DFT results

Crystal & Space group & Case & Functional & Remark & Result & experimental value \\
\hline
CoPtO₂ & R3̄m & - & PET-MAD-S 1.6 (machine-learned potential) & - & softest optical mode frequency at q = 0 (negative if unstable) 152.8 cm-1 & - \\
Ag2Br3Cl & Pm & - & HSE06+D3(BJ) & - & calculated electronic band gap 0.00 eV & - \\
CdAg₂GeSe₂Te₂ & C2 & [010] axis strained uniaxially by +0.5% & DFT (r2SCAN) & - & softest optical mode frequency at q = 0 (negative if unstable) 27.87 cm-1 & - \\
PbCaSr₂Te₄ & P2/m & [001] axis strained uniaxially by +1.5% & DFT-LDA & - & calculated minimum direct energy gap 1.981 eV & - \\
SrCuTeF & P4/nmm & -2.4% uniaxial strain along [100] & rev-vdW-DF2 & - & atomic volume 20.7 Å³ per atom & - \\
PbZn₂O₄ & Cmmm & - & PBEsol+D3(BJ) & - & N(E) within ~0.2 eV of E_F 0.090 states/eV per atom & - \\
InIrFeZr & F4̄3m & - & PET-OMat-S (machine-learned potential) & without LO-TO splitting & maximum zone-center phonon frequency (no LO-TO splitting) 194 cm-1 & - \\
hexagonal Laves phase WBe₂ & - & - & DFT (r2SCAN) & - & atomic volume 10.4 Å³ per atom & - \\
Mg3BN3 & P4/mmm & - & DFT (PBEsol) & - & atomic volume 10.6 Å³ per atom & Mg3BN3 (P63/mmc): volume 12.46 Å³/atom (diffraction) \\
ZnCoHf₂Ge₂ & P3m1 & - & hybrid DFT (HSE06) & - & calculated electronic band gap 0.00 eV & - \\
Hg₃CdMgTe₅ & R3m & - & HISS & - & calculated minimum direct energy gap 0.858 eV & - \\
Pt₆HfSi₄ & P6̄m2 & - & r2SCAN+SOC & - & atomic volume 15.2 Å³ per atom & - \\